DFT results

[DFT (LDA)] Al2Ga3As5 (space group Cm), Cd_{Ga} center (site 1 of 3), 1 in 9 (remark: doubtful: it includes the strain energy of another functional's geometry): substitution energy E_sub = 1.07 eV
[revPBE] HgMn2S3(100) (space group Imm2), 4.1 Å film: largest atomic spin magnetic moment = 4.551 μ_B
[DFT (PBE)] Na2PS3 (space group C2/m), neutral Na vacancy (site 2 of 2), 36-atom cell: theoretical largest eigenvalue gap in the neighborhood of the Fermi level = 2.863 eV, theoretical energy of the lowest unoccupied state relative to the highest occupied state = 0.000 eV
[DFT (LDA)] SnSb2Se2Te2 (space group R-3m): near-Fermi-level density of states (DOS, window half-width ≈ 0.4 eV) = 0.398 states/eV per atom
[AM05] TlLuPI, S_{I} center in a sheet, 11.1% S (remark: doubtful): work function φ = 5.13 eV
[DFT (PBEsol)] AlCrB3(010) (space group Cm), 5.9 Å film (remark: doubtful): ⟨dNN⟩ = 1.874 Å, slab thickness between the outermost nuclei = 4.776 Å, shortest interatomic distance = 1.657 Å
[LAK] Al2GaLi3O6 (space group C2/m): theoretical largest eigenvalue gap in the neighborhood of the Fermi level = 6.318 eV, theoretical energy of the lowest unoccupied state relative to the highest occupied state = 6.318 eV
[DFT (PBEsol)] Al3Sc2YN6 (space group C2), N_{i}^{0} center, 36-atom cell: largest displacement of a host atom = 0.650 Å
[DFT (PBEsol)] VTaO5 (space group P21/m), nanosheet, 1 layer: valence band maximum below the vacuum level = 8.62 eV
[DFT (PBEsol)] ilmenite-type manganese metagermanate (space group R-3): largest atomic spin magnetic moment = 4.279 μ_B [expt.: ordered moment 4.6 μB (for Mn, at 4.2 K, by neutron diffraction, on a powder)]
[HSE03] BiAlO3(11-20) (space group R-3), 5.0 Å film: conduction band minimum below the vacuum level = 2.90 eV
[PBE+D3] CsPbCl3 (space group Amm2): theoretical electronic band gap = 2.33 eV